DFT results

vdW-DF-C09 run on In2SeS (P3m1), sheet, 1 layer (remark: doubtful) finished: electron affinity = 4.4 eV
PBE run on β-Ge₃N₄(0001) surface, 4.7 Å thick film finished: electron affinity = 5.7 eV
r2SCAN+D3(BJ) run on As2 Ga3 P1(112̄0) surface (P3m1), 3.9 Å thick film finished: electron affinity = 3.6 eV
HSE06@PBE run on Al1 Ga2 P3(112̄0) surface (P3m1), 7.7 Å thick film finished: electron affinity = 4.0 eV
r²SCAN run on Ag2HgSiTe4 (I-42m), (100) surface, 6.3 Å film finished: electron affinity = 4.1 eV
revPBE run on β-Ga₂O₃(1 0 0) surface, 11.9 Å thick film finished: electron affinity = 4.8 eV [expt.: electron affinity = 4 eV (single crystal, (100) face, photoemission spectroscopy)]
r²SCAN run on antifluorite Li₂Se(1 1 1) surface, 17.4 Å thick film finished: electron affinity = 1.1 eV
PBEsol+D3(BJ) run on Ca2 F6 Pb1(101̄0) surface (P3̄m1), 13.7 Å thick film finished: electron affinity = 1.6 eV
AM05 run on TaNbO5 (Cm), (010) surface, 9.6 Å film finished: electron affinity = 3.9 eV
r2SCAN+rVV10 run on Hf1 O8 Si2 Th1(1 0 0) surface (I4̄m2), 3.4 Å thick film finished: electron affinity = 3.1 eV
PBE+D3(BJ) run on C1 Ge2 Si1(112̄0) surface (R3m), 3.5 Å thick film finished: electron affinity = 4.1 eV
HSE06@PBE run on ordered InTe₀.₅Se₀.₅ (C2/m), atomically thin sheet, 2 monolayers finished: electron affinity = 3.8 eV
PBE run on Al2 As2 Ga1 N1(1 0 0) surface (Imm2), 3.8 Å thick film finished: electron affinity = 3.5 eV
PBE run on InAs, (110) film, about 9 Å thick, with P for the outermost As finished: electron affinity = 4.2 eV
PBEsol run on C2 Hf1 Si1(112̄0) surface (R3m), 6.6 Å thick film finished: electron affinity = 3.0 eV
revTPSS run on LaSO (Cmce), (110) surface, 8.0 Å film finished: electron affinity = 1.5 eV
LDA run on ordered Sn₀.₅Ge₀.₅(101̄0) surface (P6₃mc), H-terminated 11.2 Å slab finished: electron affinity = 4.2 eV
HSEsol run on β-InSe (P6₃/mmc), atomically thin sheet, 2 monolayers finished: electron affinity = 4.4 eV [expt.: InSe (layered, R3m): electron affinity = 4.45 eV (few layers)]
r²SCAN run on wurtzite CdTe(112̄0) surface, 11.7 Å thick film finished: electron affinity = 3.7 eV [expt.: CdTe (cubic, F-43m): electron affinity = 4.28 eV]
PBE0@PBE run on CdI2-type HfSe₂, atomically thin sheet, 4 monolayers finished: electron affinity = 4.5 eV
PBEsol run on ordered Ga₀.₅Al₀.₅P(112̄0) surface (R3m), 3.9 Å thick film finished: electron affinity = 3.8 eV
r²SCAN run on In3 N1 P2(112̄0) surface (P3m1), 5.9 Å thick film finished: electron affinity = 4.4 eV
PBEsol run on M-YNbO₄(0 1 0) surface, 10.9 Å thick film finished: electron affinity = 3.7 eV
r²SCAN run on ordered Cd₀.₅Hg₀.₅Se₀.₅Te₀.₅(112̄0) surface (P3m1), 6.8 Å thick film finished: electron affinity = 4.0 eV
PBEsol run on As2 Cd2 Sr1(0001) surface (P3̄m1), 22.0 Å thick film finished: electron affinity = 4.0 eV
r²SCAN run on Al1 Ga5 S3 Se3, Se_Ga[0] defect (next to 1 Al, 2 S and 1 Se) in a sheet, 36-atom supercell (remark: doubtful) finished: electron affinity = 5.7 eV
PBE+D3(BJ) run on ordered In₀.₅Ga₀.₅Se (R3m), atomically thin sheet, 4 monolayers (remark: doubtful) finished: electron affinity = 5.0 eV
optB86b-vdW+U run on rutile VO2 (P42/mnm), (001) surface, 7.1 Å film (remark: doubtful) finished: electron affinity = 5.3 eV
PBEsol run on Bi2Se3 (Pnma), (010) surface, 6.2 Å film finished: electron affinity = 3.9 eV
PBE run on C2 Ga1 Ta1(112̄0) surface (R3m), 6.9 Å thick film finished: electron affinity = 3.6 eV
HSE06 run on YScN2 (P4/mmm), (110) surface, 9.4 Å film finished: electron affinity = 2.6 eV
LDA run on Al1 In5 S2 Se3 Te1, atomically thin sheet (remark: doubtful) finished: electron affinity = 4.6 eV